1. B2 CoGa, +1.2% axial strain in the [001] direction: r²SCAN volume per atom 11.5 Å3/atom; vs experimental value: unstrained CoGa (Pm-3m): volume 11.92 Å³/atom (diffraction)
2. tetragonal Ti$_{4}$RuFe$_{3}$ (space group No. 139): SevenNet-l3i5 (machine-learned potential) volume per atom 13.3 Å3/atom